Calculated properties

WTaS3Te (space group P3m1, no. 156) | rev-vdW-DF2 | heat of formation: -0.82 eV per atom
GaB4N5 (space group R3m, no. 160), (10-10) in-plane biaxial strain of +2% | r2SCAN meta-GGA | hole effective mass mh* harmonically averaged over directions: 0.867 m_0 | E_strain: 13.18 meV atom⁻¹ | average of the two in-plane principal stresses (tension taken as positive): 15.27 GPa
TaSnS4, nanosheet, in-plane strain: +2%, biaxial | PET-MAD-S 1.6 (machine-learned potential) | E_strain: 7.260 meV atom⁻¹ | average in-plane stress (tensile positive): 1.507 N/m
Si2CO6 (space group C2, no. 5), -1.2% strain applied along the [010] axis | DFT-LDA | maximum first-shell Si–neighbour separation r_max: 1.638 angstrom | avg. transverse strain εT: 0.311 %
Sc3In2Al3N8 (space group Cm), Cm order with 67% unlike pairs | DFT-LDA | computed electronic band gap: 1.57 eV
PdFe3 (space group C2/m, no. 12), in the unit cell of MnFe3 | DFT (PBE) | electronic DOS in a window of about ±0.4 eV centered on the Fermi energy: 1.377 states/eV per atom | largest atomic spin magnetic moment: 1.595 μ_B
CdTe2 (space group Pa-3, no. 205) | MACE-MPA-0+D3(BJ) (machine-learned potential) | longitudinal acoustic velocity (polycrystalline average): 3.009 km/s | vt (polycrystal): 1.448 km/s | elastic Debye temperature θD: 155.4 K
vanadium ditelluride, nanosheet | DFT (PBEsol) | computed electronic band gap: 0.00 eV
cubic SrVO3, ferromagnetic | DFT-LDA | V/N: 10.8 Å³ per atom [experiment: SrVO3 (Pm-3m): volume 11.35 Å³/atom (diffraction)]
Ti2GeO6 (space group C222) | WC (remark: doubtful) | hole effective mass mh* harmonically averaged over directions: 2.286 m_0
glaserite-type K3NaSe2O8 (space group P-3m1, no. 164), +3% strain applied along the [1-100] axis | MACE-MPA-0 (machine-learned potential) | V/N: 17.2 Å³ per atom [experiment: unstrained K3NaSe2O8 (P-3m1): volume 16.29 Å³/atom (diffraction)]
ordered Zr0.25Ti0.75O2 (space group Pmmm, no. 47) | TPSS | me*: 0.97 m_0